Formula, Symmetry, Case, observed, Method, Remark, Result
trigonal thallium indium ruthenium hydride (TlInRuH6), No. 149, -, -, PBEsol, -, ΔEf 0.0 eV/atom
cubic rubidium magnesium chloride (RbMgCl3), No. 221, -1% biaxial strain in the (110) plane, unstrained RbMgCl3 (P63/mmc): volume 25.54 Å³/atom (diffraction), r²SCAN+D4, -, volume per atom 24 A^3/atom
Li2AgAuTiS4, I222, -, -, DD-r²SCANH, -, calculated band gap 2.5 eV
tetragonal ordered YCoSi0.25Ge0.75, No. 107, -, -, r2SCAN, "doubtful: the cells may be in different spin or electronic states, so their differences needn't come from the stated change", "E_mix (ref. YCoSi and YCoGe, both P4/nmm) 3.158 meV/atom"
rhombohedral ordered Mg0.4Zn0.6Se, No. 160, on the lattice of Mg2Zn3S5, -, r2SCAN, -, mean nearest-neighbor separation 2.368 Å; mean bond length between the Se site and its 4 nearest neighbours 2.382 Å
rhombohedral Cd2Zn5STe6, No. 160, -, -, PBEsol, -, bulk modulus B 49 GPa
tetragonal titanium platinum gallium antimonide (Ti2Pt2GaSb), No. 122, -, -, PET-OMat-S (machine-learned potential), -, volume per atom 19 A^3/atom
Ti3Co2Ag, P4/mmm, -, -, PBEsol, -, volume per atom 14 A^3/atom
monoclinic lead zinc selenide (PbZnSe2), No. 8, -, -, BEEF-vdW, -, orientationally averaged effective hole mass (harmonic average) 0.447 m_e
hexagonal Sc2GeS, No. 194, -, -, HISS, -, calculated band gap 0.0 eV
orthorhombic ordered Hf0.5Zr0.5Ni, No. 38, -, -, PBEsol, -, bulk modulus B 158 GPa
rhombohedral ordered Ba0.5Sr0.5TeO4, No. 148, -, -, PBEsol, without LO-TO splitting, ω_max(Γ) 788 cm⁻¹
orthorhombic Cu-Sn compound CuSn4, No. 68, -, -, MACE-MPA-0 (machine-learned potential), -, VRH shear modulus G 9.49 GPa; VRH Young's modulus 26.76 GPa; Poisson's ratio (Voigt–Reuss–Hill average) 0.409; polycrystalline longitudinal sound velocity 2.915 km/s; polycrystalline shear wave velocity 1.144 km/s; Debye temperature from elastic constants 132.7 K
TiAu2, I4/mmm, +2.4% biaxial strain in the (100) plane, -, PBEsol, -, net spin moment 0.1 Bohr magnetons per atom
rhombohedral zinc gallium scandium oxide (Zn2Ga3ScO8), No. 166, -, -, r2SCAN, -, ΔEf -2.3 eV/atom
kesterite Cu2ZnSnSe4, I-4, at 4.5 GPa, "Cu2ZnSnSe4 (tetragonal (kesterite or stannite), I-4) at ambient pressure: band gap 0.95 eV (300 K, spectroscopic ellipsometry)", evGW0@r²SCAN, -, calculated smallest valence-to-conduction band gap at the same k-point 0.428 eV
hexagonal zirconium niobium vanadium nitride (ZrNbVN3), No. 182, -, -, r2SCAN, -, mass per unit volume 7.051 g/cm3; mean nearest-neighbor separation 2.199 Å; unit-cell edge length a 5.208 Å; cell length c 5.557 Å; mean bond length between the V site and its 6 nearest neighbours 2.174 Å
NbZr2, P6/mmm, -, -, r²SCAN+D3(BJ)-ATM, -, ΔEf 0.2 eV/atom
tetragonal Sr-Mg-La compound SrMg2La, No. 123, -, -, PBEsol, -, mass per unit volume 3.525 g/cm3; mean nearest-neighbor separation 3.434 Å; unit-cell edge length a 4.043 Å; cell length c 7.931 Å; mean bond length between the La site and its 8 nearest neighbours 3.386 Å
Ti3Mo2Si2C7, R3m, -, -, PBEsol, -, volume per atom 12 A^3/atom
hexagonal scandium ruthenium phosphide (Sc6RuP2), No. 189, -, -, PET-OMat-S (machine-learned potential), without LO-TO splitting, ω_max(Γ) 293 cm⁻¹
cubic titanium indium nitride (Ti3InN), No. 221, +2% biaxial strain in the (001) plane, -, LDA, without LO-TO splitting, ω_max(Γ) 668 cm⁻¹
orthorhombic scandium aluminum nitride (ScAl2N3), No. 36, -, -, PET-OMAD-S+D3(BJ) (machine-learned potential), -, isotropic average of the lattice thermal conductivity tensor at room temperature 58.04 W/m-K; average lattice thermal conductivity of the isotopically pure crystal at room temperature 58.07 W/m-K
In3Ga2P4As, Imm2, -, -, r²SCAN+rVV10, -, orientationally averaged effective hole mass (harmonic average) 0.178 m_e
orthorhombic V-W compound VW, No. 65, -, -, PBEsol, -, volume per atom 14 A^3/atom
PbO, P213, -, "PbO (P4/nmm): volume 19.65 Å³/atom (30 K, diffraction)", PBEsol, -, volume per atom 19 A^3/atom
tetragonal LiIn2AsTe2, No. 119, -, -, LDA+SOC, -, min. optical phonon freq. at Γ (imag. as negative) 38.07 cm⁻¹
triclinic CuAgZnSiSTe3, No. 1, -, -, HSE06, -, average distance d_avg from Ag to the 4 nearest atoms 2.705 Å
tetragonal barium iridium nickel arsenide (BaIrNiAs2), No. 119, -, -, r²SCAN+rVV10, -, volume per atom 21 A^3/atom
tetragonal Hf-Fe-Pt compound HfFePt2, No. 123, -, -, r²SCAN+rVV10, -, N(E) within ~0.4 eV of EF 0.456 states/eV per atom; spin polarization near the Fermi level -53.57 %; highest spin moment of any atom 2.656 μB
monoclinic ordered IrPTe0.5S0.5, No. 4, -, -, r²SCAN0, -, calculated band gap 2.6 eV
rhombohedral calcium gold phosphide (Ca2AuP), No. 160, -, -, r2SCAN, -, volume per atom 27 A^3/atom